DFT results

Hf4FeSi (1 0 1) surface (space group P4/mcc), 6.1 Å slab / PET-OMat-S (machine-learned potential) / surface energy σ: 1.8 J/m²
KSe (space group P-62m), neutral native K interstitial, cell size N_atoms = 36 / AK13 (remark: doubtful) / net spin magnetic moment per cell: 1 μ_B
BaZn2Al (11-20) surface (space group R3m), 6.5 Å slab / GGA-PBEsol / WF: 3.3 eV
Rb2PdF6 (1 1 1) surface (space group Fm-3m), 4.9 Å slab / r²SCAN / surface energy σ: 0.1 J/m²
ZrNb2MoS8 (space group P3m1), neutral Mo on the S site (site 4 of 8), cell size N_atoms = 36 / r²SCAN+rVV10 (remark: doubtful: a label or description may not fit the structure that was computed) / D(E) averaged from about 0.4 eV below to about 0.4 eV above E_F: 0.339 states/eV per atom / spin polarization P close to the Fermi level: 21.17 % / net spin magnetic moment per cell: 1.611 μ_B / maximum spin magnetic moment on a single atom: 1.861 μ_B
CdSb2 (space group I4122), neutral native Cd interstitial, cell size N_atoms = 24 / HSE / theoretical maximum bandgap in the neighbourhood of the Fermi energy: 0.256 eV / theoretical energy separation between the highest filled and lowest empty states: 0.000 eV
Ti2NiAl (space group I4/mmm), (100) surface, 10.3 Å film / MEAM (force field) / surface energy σ: 2.1 J/m²
Co2NiCuAl4 (space group P4/mmm), neutral Ni on the Cu site, cell size N_atoms = 32 / N12 / D(E) averaged from about 0.4 eV below to about 0.4 eV above E_F: 0.544 states/eV per atom / spin polarization P close to the Fermi level: -3.19 % / net spin magnetic moment per cell: 2.382 μ_B / maximum spin magnetic moment on a single atom: 0.279 μ_B
Sc4AgZn5 (space group P4/mmm), (110) surface, 9.3 Å film / MACE-MPA-0 (machine-learned potential) / surface energy σ: 1.2 J/m²
MgCu9In2 (space group C2/m), neutral B interstitial defect, 36-atom cell, chemical potentials of the pure elements / r²SCAN / formation energy: 1.4 eV
AuZn5 (10-10) surface (space group P-62m), 8.2 Å slab / HSE (remark: doubtful: it includes the strain energy of another functional's geometry) / surface energy σ: 0.9 J/m²
Ba2ZrSnO6 (space group Fm-3m), neutral Li interstitial defect, cell size N_atoms = 40 / rev-vdW-DF2 / theoretical maximum bandgap in the neighbourhood of the Fermi energy: 4.022 eV / theoretical energy separation between the highest filled and lowest empty states: 0.000 eV [experimental value: undoped BaZr0.5Sn0.5O3 (alloy, Pm-3m): band gap 4.2 eV (UV-vis diffuse reflectance at room temperature)]
Ga6PNAs3Sb (space group Pm) / PET-OMat-S (machine-learned potential) / bulk elastic modulus: 64 GPa
Zr4AuC2As (space group P-6m2), Mo incorporated on the Zr sublattice (site 2 of 2), 1 out of 16 / GGA-PBEsol / D(E) averaged from about 0.4 eV below to about 0.4 eV above E_F: 0.548 states/eV per atom
ordered Mo0.75W0.25O3 (space group Cm) / vdW-DF-C09 (remark: doubtful: it includes the strain energy of another functional's geometry) / enthalpy of mixing ΔH_mix from the P21/m end members MoO3 and WO3: 1.391 meV per atom
AuPS2 (space group Pm), two-dimensional crystal, thickness of 2 layers / HSE06+D3 (remark: doubtful) / conduction band minimum below the vacuum level: 3.7 eV